* AgInAsCl (I2_12_12_1, no. 24), -0.5% equibiaxial strain in (001): SevenNet-0+D3(BJ) (machine-learned potential) (remark: doubtful: it relaxed to a cell whose proportions differ from the given one's by over 8%) volume per atom 27.4 Å³/atom
* ceria (CeO2): DFT (LDA) lattice parameter a 5.366 angstrom, density ρ 7.401 g/cc, nearest-neighbor distance averaged over all atoms 2.323 angstrom [experiment: a = 5.41 Å (fluorite, X-ray diffraction), density = 7.216 g/cm³ (X-ray diffraction)]
* TiS (P63mc): DFT-PBE mean magnitude of the group velocity on the Fermi surface 1.753 10⁵ m/s
* Pb2BiTaO6 (Amm2, no. 38), biaxially strained by -2.25% in the (001) plane, cell otherwise fixed: HSE06@PBE calculated lowest direct bandgap 2.462 eV
* CuAl2B6 (C2/m, no. 12): PW91 (remark: doubtful: it includes the strain energy of another functional's geometry) ΔE_f 0.03 eV/atom
* 4H-SiC (P6_3mc, no. 186): HSE06@PBE calculated band gap 3.22 eV [experiment: band gap = 3.3 eV (4H, approximate)]
* C (R-3m, no. 166), +0.8% equibiaxial strain in (0001): DFT (LDA) (remark: without LO-TO splitting) ω_max(Γ) 1566 cm^-1 [experiment: unstrained C (diamond, Fd-3m): highest zone-centre phonon = 1332 cm⁻¹ (single crystal, Raman)]
* In2AlP2Sb (I-4m2, no. 119): PW91 lowest optical-branch frequency at the BZ center (negative for an imaginary mode) 44.97 cm^-1
* NbInBi (Cc, no. 9): DFT (LDA) (remark: doubtful: it includes the strain energy of another functional's geometry) ΔE_f 0.03 eV/atom
* PbCdSSe (P6_3mc, no. 186), -2.25% strain along [0001], no Poisson relaxation: PET-OMat-S (machine-learned potential) elastic strain energy 3.119 meV atom⁻¹, uniaxial stress (+ tensile, − compressive) -1.553 GPa
* SiGe7 (Pmm2, no. 25), +0.5% equibiaxial strain in (001): GFN1-xTB (tight binding) volume per atom 24.2 Å³/atom
* CsKMoF6 (F-43m, no. 216), uniaxially strained by +2.4% along [111]: DFT-r2SCAN magnetic moment 0.22 μB per atom
* cubic VC, under 5 GPa: optB88-vdW (remark: without LO-TO splitting) ω_max(Γ) 548 cm^-1
* Mg2CdPb (Pmm2), -3% biaxial strain in the (100) plane: DFT-PBE half-trace of the in-plane stress tensor (compression negative) -0.056 GPa
* Li4Mn4PAs3 (Amm2, no. 38): MACE-MPA-0 (machine-learned potential) ΔE_f -0.54 eV/atom
* Zn2SSe (P-4m2, no. 115): DFT (LDA) ΔE_f -0.81 eV/atom
* tetragonal PbBi2Nb2O9: PBE+D3(BJ) volume per atom 13.6 Å³/atom [experiment: volume = 13.78 Å³/atom (diffraction)]
* Ca2Bi2Se5 (P-3m1, no. 164), at the lattice parameters of Pb2Bi2Se5: rev-vdW-DF2 electron effective mass 0.21 m_e
* NaAg4Cl5 (C2/m, no. 12): DFT-PBE (remark: doubtful) orientationally averaged effective hole mass (harmonic average) 1.047 m_e
* CdCoBr4, two-dimensional (2D) nanosheet: DFT-PBE electron affinity 5.70 eV
* CoHfF6 (Cmme): PBE+U magnetic moment 0.00 μB per atom
* Pb4SnS3Te2 (I4mm), -2% uniaxial strain along [110]: DFT (LDA) lattice parameter a 4.258 angstrom, c lattice constant 30.32 angstrom, density ρ 7.848 g/cc, nearest-neighbor distance averaged over all atoms 2.869 angstrom, minimum distance from Pb to its nearest neighbors 2.813 angstrom, longest Pb–X distance (X = first-shell neighbor) 3.446 angstrom
* Ba2ZrTiO6 (P4/mmm, no. 123): MACE-MPA-0 (machine-learned potential) volume per atom 14.2 Å³/atom
* Ta3Mo5 (Pmmm), -3% biaxial strain in the (010) plane: DFT-r2SCAN lattice parameter a 3.112 angstrom, length of lattice vector b 4.639 angstrom, c lattice constant 8.856 angstrom, density ρ 13.28 g/cc, nearest-neighbor distance averaged over all atoms 2.691 angstrom, minimum distance from Ta to its nearest neighbors 2.655 angstrom